Simulation summary

Formula; Space group; Case; observed; Method; Remark; Result
Ni2BaP2; I4/mmm; +2% (001) biaxial strain; unstrained Ni2BaP2 (I4/mmm): a = 3.947, c = 11.82 Å; DFT-PBE; -; "unit-cell parameter a 4.033 Å; c 11.71 Å; density ρ 5.523 g/cc; average nearest-neighbour interatomic distance 2.498 Å; shortest Ba–neighbor distance in the first coordination shell 3.422 Å; out-of-plane strain normal to (001) -2.135 %"
NbN; I41md; -; NbN (Fm-3m): volume = 10.47 Å³/atom (diffraction); PET-OMat-S (machine-learned potential); -; atomic volume 11.1 Å^3/atom
Ge2CO6; C222; -; -; PBEsol+D3; -; calculated E_g^dir 3.029 eV
TiHfGeSi3; C2; sheared by +3% between the [001] and [010] axes; -; rev-vdW-DF2; -; "density of states within about 0.2 eV of the Fermi energy 0.344 states/eV per atom; strain energy 3.171 meV atom⁻¹; shear component of the stress tensor 2.160 GPa"
VSTe; R3m; at 2 GPa; -; DFT (LDA); doubtful; atomic volume 18.9 Å^3/atom
AlGaLi2Te4; I-4; -; -; PET-MAD-S 1.6 (machine-learned potential); -; compression modulus 29 GPa
Cu3Au-type Cu3Pd; -; P4/mmm (form 2) before relaxation; -; DFT-PBEsol; doubtful: it includes the strain energy of another functional's geometry; E_form -0.08 eV atom⁻¹
GeTiO4; P321; -; -; HSE03; -; calculated band gap E_g 5.23 eV
Ti3ZrSi4; Pm; -1% (001) biaxial strain; -; DFT-PBE; -; density of states within about 0.2 eV of the Fermi energy 0.319 states/eV per atom
BiSbSTe2; R3m; -; -; r2SCAN+D4; -; conduction-band effective mass 0.19 m_e
In2Cd3SiO8; Cm; +1% (100) biaxial strain; -; DFT-PBE; -; "first-shell In bond distance (max.) 2.504 Å; out-of-plane strain normal to (100) -0.880 %"
AlGa5InSb7; R3m; +2.4% (10-10) biaxial strain; -; DFT-PBE; -; atomic volume 32.0 Å^3/atom
HfSnS4; P3m1; -1% biaxial strain in the (0001) plane; -; PBE+D3(BJ); -; out-of-plane strain normal to (0001) 0.545 %
MoTiN2; P63/mmc; +1% (0001) biaxial strain; -; PET-OMAD-S (machine-learned potential); -; atomic volume 9.7 Å^3/atom
Mn2K2O3; P21/c; ε_biax = -2.25% in the (100) plane, all other strains zero; -; DFT-PBE; -; "maximum atom-resolved spin moment 4.325 μ_B; strain energy 8.747 meV atom⁻¹; average of the two in-plane principal stresses (tension taken as positive) -3.685 GPa"
Nb2HfN3; I4/mmm; under uniaxial strain of +2% in the [001] direction; -; DFT-PBEsol; -; strain averaged over the two transverse directions -0.265 %
AlScN2; R3m; +1.5% (10-10) biaxial strain; -; hybrid DFT (HSE06); -; calculated band gap E_g 4.10 eV
BiFe5Na2; Cmcm; -; -; DFT-PBE; -; maximum atom-resolved spin moment 2.630 μ_B
Pt3ZrSi4; Pm; ε_biax = +3% in the (001) plane, all other strains zero; -; WC; -; density of states within about 0.2 eV of the Fermi energy 0.506 states/eV per atom
AgAs2; Pa-3; -; -; DFT (LDA); doubtful: it includes the strain energy of another functional's geometry; total energy with respect to the Pnnm structure -38.88 meV atom⁻¹
AuCu6; R-3m; -1.5% uniaxial strain along [0001]; -; DFT-PBEsol; doubtful; strain averaged over the two transverse directions 0.551 %
ZnCdTe2; R3m; under uniaxial strain of -1% in the [11-20] direction; -; GLLB-SC; -; conduction-band effective mass 0.08 m_e
InNi2Ag3; P-6m2; -; -; DFT (r2SCAN); -; "unit-cell parameter a 2.900 Å; c 13.00 Å; density ρ 9.746 g/cc; average nearest-neighbour interatomic distance 2.691 Å; shortest In–neighbor distance in the first coordination shell 2.632 Å; first-shell In bond distance (max.) 2.900 Å"
CuLi2TeS3I; Cm; -; -; DFT-PBE; -; first-shell Li bond distance (max.) 2.664 Å